Simulation summary

Task: estimate the PBE0 result for perovskite CrYO₃ (remark: not the ground state).
Answer: largest single-site spin moment (m_max) 2.454 μB
Experiment gives it an ordered moment of 2.45 μB (for Cr, at 12 K, by neutron diffraction, on a powder).

Task: estimate the DFT (PBEsol) result for LiAsCr4O8 (I-4m2) (+1% biaxial strain in the (001) plane).
Answer: largest single-site spin moment (m_max) 2.245 μB, ΔE vs. the undeformed cell 1.108 meV atom⁻¹ and avg. in-plane stress (+ = tension) 1.691 GPa

Task: estimate the DFT (PBE) result for Na2Mn2PAs (P4mm).
Answer: largest single-site spin moment (m_max) 3.379 μB

Task: estimate the DFT (PBE) result for BiNiY (F-43m) (using the YPtBi cell parameters).
Answer: largest single-site spin moment (m_max) 0.000 μB